Calculated properties

We ran MACE-MPA-0 (machine-learned potential) on Fe2Co4AlGa (space group P4/mmm) (1 + 1 superlattice) and found that its G_VRH is 97.15 GPa, its Young's modulus E in the Hill approximation is 253.2 GPa, its VRH Poisson's ratio is 0.303, its polycrystalline longitudinal elastic wave velocity v_l is 6.621 km s⁻¹, its speed of sound (shear waves, polycrystal) is 3.519 km s⁻¹ and its θ_D from the mean sound velocity is 515.0 K. We ran PET-OMat-S (machine-learned potential) on Sc4SbAsS2 (space group R-3m) (1 + 1 superlattice) and found that its G_VRH is 49.45 GPa, its Young's modulus E in the Hill approximation is 123.5 GPa, its single-crystal elastic constant C11 is 141.0 GPa, its single-crystal elastic constant C12 is 44.12 GPa, its single-crystal elastic constant C13 is 58.21 GPa and its single-crystal elastic constant C33 is 134.9 GPa. When BaAu2AlGa (space group Pmm2) (1/1 superlattice) is calculated with MACE-MPA-0 (machine-learned potential), the G_VRH is 24.17 GPa, the Young's modulus E in the Hill approximation is 63.72 GPa, the ω_max(Γ) of the simulation cell is 231.8 cm-1, the VRH Poisson's ratio is 0.318, the polycrystalline longitudinal elastic wave velocity v_l is 3.194 km s⁻¹ and the speed of sound (shear waves, polycrystal) is 1.649 km s⁻¹. When Sn2MoWO8 (space group Imm2) (1 + 1 superlattice) is calculated with CHGNet 0.3.0 (machine-learned potential), the G_VRH is 45.99 GPa, the Young's modulus E in the Hill approximation is 125.0 GPa, the ω_max(Γ) of the simulation cell is 676.8 cm-1, the VRH Poisson's ratio is 0.359, the polycrystalline longitudinal elastic wave velocity v_l is 5.432 km s⁻¹ and the speed of sound (shear waves, polycrystal) is 2.550 km s⁻¹. We ran DFT (PBEsol) on CuPtAl3 (space group P2/c) (2/2 superlattice) and found that its G_VRH is 76.06 GPa, its Young's modulus E in the Hill approximation is 192.6 GPa, its VRH Poisson's ratio is 0.266, its polycrystalline longitudinal elastic wave velocity v_l is 5.691 km s⁻¹, its speed of sound (shear waves, polycrystal) is 3.213 km s⁻¹ and its θ_D from the mean sound velocity is 428.6 K. We ran MACE-MPA-0 (machine-learned potential) on MoWNi6 (space group P4/mmm) (1 + 1 superlattice) and found that its G_VRH is 77.11 GPa, its Young's modulus E in the Hill approximation is 206.6 GPa, its single-crystal elastic constant C11 is 331.6 GPa, its single-crystal elastic constant C12 is 137.3 GPa, its single-crystal elastic constant C13 is 184.3 GPa and its single-crystal elastic constant C33 is 257.6 GPa. We ran MACE-MPA-0 (machine-learned potential) on MgTaPtAu (space group P4mm) (1/1 superlattice) and found that its G_VRH is 54.66 GPa, its Young's modulus E in the Hill approximation is 144.5 GPa, its ω_max(Γ) of the simulation cell is 258.1 cm-1, its VRH Poisson's ratio is 0.321, its polycrystalline longitudinal elastic wave velocity v_l is 3.757 km s⁻¹ and its speed of sound (shear waves, polycrystal) is 1.927 km s⁻¹. We ran DFT (PBEsol) on ordered Cd0.5Hg0.5Te (space group P3m1) (3/3 superlattice) and found that its G_VRH is 13.41 GPa, its Young's modulus E in the Hill approximation is 36.31 GPa, its VRH Poisson's ratio is 0.354, its polycrystalline longitudinal elastic wave velocity v_l is 2.941 km s⁻¹, its speed of sound (shear waves, polycrystal) is 1.400 km s⁻¹ and its θ_D from the mean sound velocity is 144.1 K. When Sr2Ag2Pd2ZnGe3 (space group P-4m2) (1 + 1 superlattice) is calculated with PET-OMAD-S (machine-learned potential), the G_VRH is 27.52 GPa, the Young's modulus E in the Hill approximation is 74.12 GPa, the single-crystal elastic constant C11 is 127.0 GPa, the single-crystal elastic constant C12 is 36.30 GPa, the single-crystal elastic constant C13 is 72.14 GPa and the single-crystal elastic constant C33 is 115.0 GPa. We ran PET-OMAD-S (machine-learned potential) on Y3Ru2Cd (space group P4/mmm) and found that its G_VRH is 36.75 GPa, its Young's modulus E in the Hill approximation is 96.51 GPa, its single-crystal elastic constant C11 is 162.0 GPa, its single-crystal elastic constant C12 is 55.32 GPa, its single-crystal elastic constant C13 is 58.83 GPa and its single-crystal elastic constant C33 is 113.9 GPa. When CuHg2GaS4 (space group I-42m) is calculated with SevenNet-0 (machine-learned potential), the G_VRH is 19.53 GPa, the Young's modulus E in the Hill approximation is 52.76 GPa, the single-crystal elastic constant C11 is 70.95 GPa, the single-crystal elastic constant C12 is 49.93 GPa, the single-crystal elastic constant C13 is 52.03 GPa and the single-crystal elastic constant C33 is 83.37 GPa. When PbS (Fm-3m) is measured, the shear modulus is 34.3 GPa (treated as isotropic solid), the Young's modulus is 70.2 GPa (300 K, from measured sound speeds, ultrasonic pulse-echo), the C11 is 126 GPa (cubic, single crystal, 298 K), the C12 is 29.8 GPa (galena, single crystal, 298 K), the C44 is 23 GPa (300 K) and the Poisson's ratio is 0.276 (isotropic average of measured elastic constants). We ran WC on galena (PbS) (space group Fm-3m) and found that its G_VRH is 33.19 GPa, its Young's modulus E in the Hill approximation is 84.66 GPa, its single-crystal elastic constant C11 is 156.3 GPa, its single-crystal elastic constant C12 is 16.15 GPa, its single-crystal elastic constant C44 is 19.07 GPa and its VRH Poisson's ratio is 0.276. Experimentally, PbSe (Fm-3m) has a shear modulus of 25.9 GPa (clausthalite), a Young's modulus of 64.8 GPa, a C11 of 123.7 GPa (300 K), a C12 of 19.8 GPa (rock salt, 195.8 K), a C44 of 15.9 GPa (300 K) and a Poisson's ratio of 0.29 (300 K, from measured sound speeds, ultrasonic pulse-echo). We ran GAM on rocksalt lead monoselenide and found that its G_VRH is 23.80 GPa, its Young's modulus E in the Hill approximation is 59.16 GPa, its single-crystal elastic constant C11 is 86.63 GPa, its single-crystal elastic constant C12 is 14.21 GPa, its single-crystal elastic constant C44 is 17.86 GPa and its VRH Poisson's ratio is 0.243. We ran PET-OMat-S (machine-learned potential) on Ta4ReWMnCr (space group Pmm2) (1/1 superlattice) and found that its G_VRH is 96.76 GPa, its Young's modulus E in the Hill approximation is 255.7 GPa, its ω_max(Γ) of the simulation cell is 265.4 cm-1, its VRH Poisson's ratio is 0.322, its polycrystalline longitudinal elastic wave velocity v_l is 4.821 km s⁻¹ and its speed of sound (shear waves, polycrystal) is 2.473 km s⁻¹. We ran PET-OMat-S (machine-learned potential) on B4SbAsP2 (space group Pm) (1/1 superlattice) and found that its G_VRH is 118.9 GPa, its Young's modulus E in the Hill approximation is 274.0 GPa, its ω_max(Γ) of the simulation cell is 776.9 cm-1, its VRH Poisson's ratio is 0.152, its H_V (empirical estimate) is 17.96 GPa and its polycrystalline longitudinal elastic wave velocity v_l is 7.994 km s⁻¹. We ran PET-OMAD-S (machine-learned potential) on NbVReMoB4 (space group Cm) (1/1 superlattice) and found that its G_VRH is 173.2 GPa, its Young's modulus E in the Hill approximation is 429.5 GPa, its ω_max(Γ) of the simulation cell is 782.5 cm-1, its VRH Poisson's ratio is 0.240, its polycrystalline longitudinal elastic wave velocity v_l is 7.205 km s⁻¹ and its speed of sound (shear waves, polycrystal) is 4.216 km s⁻¹.